Calculated properties

Formula, Symmetry, System, Functional, Remark, Result, experimental value
NaTh2S3, P-3m1, "(0001) surface, another cut", r²SCAN, -, specific surface energy 0.6 J m-2, -
YCa5Ge3, Imm2, (031) face, r²SCAN, -, specific surface energy 0.6 J m-2, -
GaCu4MnBa4, P2/m, -, r²SCAN+rVV10, -, atomic volume 31 A^3/atom, -
WTaCuO6, P-42_1m, -, r²SCAN+U, -, atomic volume 12 A^3/atom, -
zinc titanium nitride, Pm, -, r²SCAN+rVV10, -, atomic volume 12 A^3/atom, -
zinc antimonite, P4_2/mbc, -, HSE06, -, computed minimum direct energy gap 3.74 eV; computed fundamental gap including spin–orbit effects 3.69 eV; crystal density 5.60 g/cc; ΔE vs. competing phases 6 meV atom⁻¹, -
ThTe4, I422, -, r²SCAN+rVV10, -, crystal density 7.10 g/cc; ΔE vs. competing phases 162 meV atom⁻¹; crystal binding energy relative to isolated atoms 4.02 eV/atom, -
In2Hf2N, R-3m, -, r²SCAN, -, net spin moment 0.0 μB/atom, -
gallium nitride, -, -, r²SCAN, -, atomic volume 11 A^3/atom, volume 11.52 Å³/atom (diffraction)
HfCaTeO6, Pna2_1, -, TASK, -, computed TASK lowest direct band gap minus fundamental band gap 0.10 eV, -
BaCaZrF8, C2/c, -, HSE06, -, computed minimum direct energy gap 8.26 eV; crystal density 4.66 g/cc; ΔE vs. competing phases 6 meV atom⁻¹, -
Si3O6S, P2_1, (11-1) face, r²SCAN, perhaps lowered by a distortion, specific surface energy 1.0 J m-2, -
Sn8Ga11Mg8As27, I-4, -, r²SCAN, -, crystal density 4.72 g/cc; ΔE vs. competing phases 43 meV atom⁻¹; crystal binding energy relative to isolated atoms 3.14 eV/atom, -
AlNi6Nb, Fm-3m, -, r²SCAN, -, crystal density 8.52 g/cc; crystal binding energy relative to isolated atoms 5.07 eV/atom; density of states at the Fermi energy 0.172 per eV per atom, -
bismuth oxyfluoride, Pbcm, (100) face, r²SCAN+D4, -, VBM depth below vacuum 7.0 eV, -
MgAl2Sb4I8, P-3m1, -, r²SCAN+rVV10, -, crystal density 4.69 g/cc; ΔE vs. competing phases 52 meV atom⁻¹; crystal binding energy relative to isolated atoms 2.73 eV/atom, -